| Crystal | Symmetry | Case | Method | Result | observed |
|---|---|---|---|---|---|
| tetragonal MnO6SnSr2 | I4/m, No. 87 | - | DD-r²SCANH | calculated band gap 2.4 eV | - |
| rhombohedral AlB4N4P | R3m, No. 160 | +3.6% shear strain between [11-20] and [1-100] | PET-OMat-S (machine-learned potential) | energy relative to the unstrained cell 4.378 meV/atom; shear stress 4.882 GPa | - |
| RhCu2In | P4/mmm | - | HSEsol | calculated band gap 0.0 eV | - |
| ScNaS2 | R-3m | - | r²SCAN0 | calculated band gap 3.7 eV | - |
| cubic trivanadium silicide | - | -0.8% uniaxial strain along [111] | r²SCAN | volume 13 Å³ per atom | unstrained V3Si (Pm-3n): volume 13.15 Å³/atom (diffraction) |
| cubic CuNiScZn | F-43m, No. 216 | - | BEEF-vdW | formation energy -0.3 eV per atom | - |
| trigonal GaGeO3 | P-31m, No. 162 | - | LDA | mean electron effective mass 0.29 electron masses | - |
| ZrVBr6 | P-31m | - | rVV10 | bulk modulus 17 GPa | - |